Computed values

formula & space group & case & theory & remark & result & measured \\
\hline
barium triselenide & P-421m & - & r2SCAN & - & atomic volume 29.0 Å^3/atom & volume 28.15 Å³/atom (diffraction) \\
Zn2Ge2As3P & C2 & - & G0W0 with spin-orbit coupling & - & theoretical bandgap 1.39 eV & - \\
GdScO3 & Pnma & - & HSE06 & - & theoretical smallest direct gap 6.22 eV; theoretical band-gap energy (incl. SOC) 6.19 eV; crystallographic density Dx 6.65 g/cc; ΔE vs. competing phases 8 meV per atom & density 6.638 g/cm³ (perovskite, from unit-cell volume) \\
Sb2TeSe2 & R-3m & - & r²SCAN+rVV10 & - & atomic volume 28.9 Å^3/atom & Sb2TeSe2 (R3m): volume 28.79 Å³/atom (diffraction) \\
Ga2CaTe4 & Cccm & - & r²SCAN+rVV10 & - & bulk modulus B 31 GPa & - \\
V2CoMgBa2F14 & C2/c & - & r²SCAN+U, from the elastic constants & - & longitudinal elastic wave velocity of the polycrystalline aggregate 4.72 km/s; polycrystalline shear wave velocity vs 2.35 km/s; θD from the elastic constants Cij 328 K & - \\
GaZnAgS3 & I-42d & temperature: 600, bands: hse06, carriers: electrons, doping: 19 & strained cells' stresses (r²SCAN) & - & AMSET input longitudinal modulus 108 GPa & - \\
stannite ZnCu2GeTe4 & - & temperature: 300 & Boltzmann equation in the hybrid HSE06 & k-mesh untested & average κL at 300 K (HSE06, BTE) 8.10 W/m-K; lowest directional lattice thermal conductivity at 300 K from the Boltzmann transport equation with HSE06 6.95 W/m-K; anisotropy factor κ_lat(max)/κ_lat(min) at T = 300 K from the BTE with the HSE06 hybrid functional 1.25 & thermal conductivity 3.8 W/(m K) (295 K, less the electrons' part, room-temperature lattice conductivity) \\